Simulation summary

- ThCu2Zn2 in No. 139: r²SCAN formation energy from the elements -0.22 eV/atom
- CaNi4B4 in No. 86: r²SCAN formation energy from the elements -0.35 eV/atom
- ordered K1.5Na0.5Sn2O3 in No. 146: HSE06 formation energy from the elements -1.40 eV/atom
- HfTi2N3 in No. 164: r²SCAN formation energy from the elements -1.92 eV/atom
- zinc selenate in No. 62: r2SCAN+rVV10 formation energy from the elements -1.08 eV/atom; vs experimental value: ZnSeO4 (phase not stated): formation enthalpy -664.73 kJ/mol (298.15 K, solution calorimetry)
- Pt2Br3F5 in No. 4: rev-vdW-DF2 formation energy from the elements -0.94 eV/atom
- Th2HfC2Se2 in No. 142: r²SCAN formation energy from the elements -1.27 eV/atom
- Y3Bi5O12 in Fmm2: r²SCAN formation energy from the elements -2.22 eV/atom
- Cs2SnS3 in No. 15: r²SCAN formation energy from the elements -1.11 eV/atom
- V7(BO3)8 in No. 148: r2SCAN+U formation energy from the elements -2.55 eV/atom
- Ca2BN2H in P21/m: r²SCAN formation energy from the elements -1.12 eV/atom
- NaLuI4 in No. 13: HSE06 formation energy from the elements -1.46 eV/atom
- FeReO5 in No. 9: r2SCAN+U+rVV10 formation energy from the elements -1.60 eV/atom
- Sr2ZnGe2O7 in P-421m: r²SCAN formation energy from the elements -2.39 eV/atom
- Zn19Hf3Zr16NbN40 in No. 8: r²SCAN formation energy from the elements -1.09 eV/atom
- Y2CrO6 in No. 15: r²SCAN formation energy from the elements -3.01 eV/atom
- NiHg3 in P-3m1: r²SCAN formation energy from the elements 0.12 eV/atom
- lead metavanadate in No. 15: r²SCAN formation energy from the elements -2.29 eV/atom; vs experimental value: PbV2O6 (Pnma): formation enthalpy -1842 kJ/mol (room-temperature solution calorimetry)
- NaB6 in No. 221: r²SCAN formation energy from the elements -0.06 eV/atom
- Ta7WSi16 in No. 22: r²SCAN formation energy from the elements -0.42 eV/atom
- NaCu5V2O12 in No. 201: r²SCAN formation energy from the elements -1.37 eV/atom
- HfTaCo3Ga in No. 36: r²SCAN formation energy from the elements -0.25 eV/atom
- HgSiS3 in Pnma: r²SCAN formation energy from the elements -0.52 eV/atom
- Li2Mg2Hg3Al2S9 in No. 1: r2SCAN+rVV10 formation energy from the elements -1.07 eV/atom
- Hf4GaC3 in No. 166: r²SCAN formation energy from the elements -0.98 eV/atom
- orthorhombic lanthanum indate in No. 62: r²SCAN formation energy from the elements -2.80 eV/atom
- CsLa12Zn6Ge5AsO13 in No. 10: r²SCAN formation energy from the elements -2.37 eV/atom
- VReSi4 in No. 65: r²SCAN formation energy from the elements -0.44 eV/atom
- Li2Ca2Sn2Te5 in No. 164: r2SCAN+rVV10 formation energy from the elements -1.10 eV/atom
- LiSr2IrO6 in No. 87: r²SCAN formation energy from the elements -2.02 eV/atom
- Na2Ca11Mg21Ga2O36 in No. 156: PBE0 formation energy from the elements -2.68 eV/atom
- ordered ScTe0.5Se0.5 in No. 166: r²SCAN formation energy from the elements -1.55 eV/atom